When Ag4HgRh2Si (#160) is calculated with PET-OMAD-S (machine-learned potential) (remark: without LO-TO splitting), the maximum zone-center phonon frequency (no LO-TO splitting) is 340 cm^-1.
We ran PBE on Lu (P63/mmc) (-0.75% uniaxial strain along [0001]) (remark: without LO-TO splitting) and found that its maximum zone-center phonon frequency (no LO-TO splitting) is 126 cm^-1.
When rutile HfO2 (P42/mnm) (+2% uniaxial strain along [110]) is calculated with PBEsol (remark: without LO-TO splitting), the maximum zone-center phonon frequency (no LO-TO splitting) is 783 cm^-1. When unstrained HfO2 (P21/c) is measured, the highest zone-centre phonon is 773 cm⁻¹ (Raman scattering).
We ran revPBE on α-MnS (at 3 GPa) (remark: not the ground state; without LO-TO splitting) and found that its maximum zone-center phonon frequency (no LO-TO splitting) is 227 cm^-1. In the lab, MnS (rock salt, Fm-3m) at ambient pressure shows a highest zone-centre phonon of 185 cm⁻¹ (infrared reflectance).
When Si2Sn (#119) (+1.6% biaxial strain in the (110) plane) is calculated with GFN1-xTB (tight binding) (remark: without LO-TO splitting), the maximum zone-center phonon frequency (no LO-TO splitting) is 431 cm^-1.
We ran PBEsol on α-GeTe (+1.6% biaxial strain in the (11-20) plane, other dimensions held) (remark: without LO-TO splitting) and found that its maximum zone-center phonon frequency (no LO-TO splitting) is 129 cm^-1. In experiments on unstrained GeTe (rhombohedral ferroelectric, R3m), the highest zone-centre phonon is 127 cm⁻¹ (Raman scattering).
When CoFe2Pd (#65) is calculated with MACE-MPA-0 (machine-learned potential) (remark: without LO-TO splitting), the maximum zone-center phonon frequency (no LO-TO splitting) is 237 cm^-1.
When PbSn (#166) (-3% biaxial strain in the (10-10) plane) is calculated with MACE-MPA-0 (machine-learned potential) (remark: without LO-TO splitting), the maximum zone-center phonon frequency (no LO-TO splitting) is 87 cm^-1.
We ran SevenNet-0 (machine-learned potential) on Li3P (P6/mmm) (remark: without LO-TO splitting) and found that its maximum zone-center phonon frequency (no LO-TO splitting) is 475 cm^-1.
When GeO6Ti2 (#5) is calculated with SevenNet-0 (machine-learned potential) (remark: without LO-TO splitting), the maximum zone-center phonon frequency (no LO-TO splitting) is 946 cm^-1.
When GeO4Ti (#216) (at 6 GPa) is calculated with PBEsol (remark: without LO-TO splitting), the maximum zone-center phonon frequency (no LO-TO splitting) is 1121 cm^-1.
When zinc-blende SeZn is calculated with PBE (remark: without LO-TO splitting), the maximum zone-center phonon frequency (no LO-TO splitting) is 196 cm^-1. Measurements on SeZn (F-43m) find a highest zone-centre phonon of 207 cm⁻¹ (zincblende, Raman scattering).